BaMg2SeS2 (space group #71) | DFT (r2SCAN) | mean electron mass: 0.43 m_e
BaMg2PAs (space group #156) | vdW-DF3-opt1 | volume: 25.6 Å³/atom
CdSnSe2 (cadmium tin selenide) (space group #123), on the lattice of CdPbSe2 | SevenNet-0 (machine-learned potential) | lowest optical phonon at the zone centre (negative if imaginary): -61.86 cm⁻¹
Sc4LaBi3O12 (space group P1) | DFT-PBEsol | mean electronic relative permittivity: 5.772 | long-wavelength refractive index (mean over directions): 2.402
Sr2Fe3O5 (strontium iron oxide) (space group #65) | DFT (r2SCAN) (remark: without LO-TO splitting) | top optical phonon: 535 cm-1
Ge2C3 (space group #160) | DFT (r2SCAN) | calculated band gap: 0.00 eV
SrCd3O4 (space group Pm-3m) | hybrid DFT (HSE06) | lowest optical phonon at the zone centre (negative if imaginary): 96.96 cm⁻¹
Fe-Ir compound FeIr7 (space group #225) | PBEsol+SOC (remark: not the ground state) | net moment: 0.41 μB/atom
Li7TaO6 (lithium tantalum oxide) (space group #146), +2.4% biaxial strain in the (0001) plane, other dimensions held | DFT (r2SCAN) | mean distance to the nearest neighbour: 1.958 Å | shortest distance from Ta to its first shell of neighbours: 1.990 Å | longest distance from Ta to its first shell of neighbours: 2.045 Å
Ti3Ag4 (space group I4/mmm) | DFT (r2SCAN) | lowest optical phonon at the zone centre (negative if imaginary): 85.25 cm⁻¹
Cd2Ni3Si (cadmium nickel silicide) (space group #166) | PET-OMat-S (machine-learned potential) | elastic constant C44: 56.49 GPa | Poisson's ratio (Hill average): 0.309 | longitudinal speed of sound in a polycrystal: 5.072 km/s | transverse speed of sound in a polycrystal: 2.666 km/s | elastic Debye temperature: 368.7 K
Ca3MgCu2 (space group P4/mmm), -1% biaxial strain in the (100) plane | DFT-PBEsol | volume: 23.9 Å³/atom
Ga2S3 (space group Pbcn) | DFT (r2SCAN) (remark: without LO-TO splitting) | top optical phonon: 399 cm-1; vs expt.: Ga2S3 (Cc): highest zone-centre phonon = 411 cm⁻¹ (powder, infrared spectroscopy)
K3In2GaO6 (potassium indium gallium oxide) (space group #12) | HSE06+BSE | refractive index at 589 nm with excitons: 2.011
BaSrZnB2O6 (space group Cm) | DFT-PBEsol | mean electron mass: 0.49 m_e
Zr4Pt4PbGeSn2 (space group #8) | PET-OMAD-S (machine-learned potential) | volume: 20.9 Å³/atom
Nb3Mn2Pd (space group P4/mmm) | SevenNet-0 (machine-learned potential) | lowest optical phonon at the zone centre (negative if imaginary): 80.19 cm⁻¹
Sc-Cu-Ga compound Sc2CuGa3 (space group #25) | MACE-MPA-0 (machine-learned potential) | volume: 17.3 Å³/atom
LaFClI (space group #160) | rVV10 | energy of formation: -2.99 eV/atom
SrIrGe2 (space group R-3m) | PET-OMAD-S (machine-learned potential) | volume: 20.7 Å³/atom
Pt-Zn-Ag compound PtZnAg2 (space group #99), on the lattice of PtAuAg2 | DFT (r2SCAN) | mean distance to the nearest neighbour: 2.739 Å | mean distance from the Zn site to its 12 nearest neighbours: 2.797 Å
W-Mo compound W3Mo (space group #129) | hybrid DFT (HSE06) (remark: doubtful) | density of states within about 0.2 eV of the Fermi level: 0.362 states/eV per atom
Ta3NbCo4Ge4 (tantalum niobium cobalt germanide) (space group #215), -0.5% uniaxial strain along [110] | DFT (r2SCAN) | calculated smallest direct gap: 1.722 eV
Ba2ZrNbO6 (barium zirconium niobium oxide) (space group #225) | DFT (LDA) | calculated band gap: 0.00 eV